compound & space group & system & theory & result & experiment \\
\hline
NiAs-type MnSb & P63/mmc & spins ferromagnetic & DFT (PBE) & net magnetization 1.6 μ_B/atom & MnSb (P63/mmc): saturation moment per atom = 1.75 μB \\
Ti$_{3}$V$_{3}$Al$_{2}$C$_{4}$ & P3m1 & - & DFT (PBE) & heat of formation -0.7 eV per atom & - \\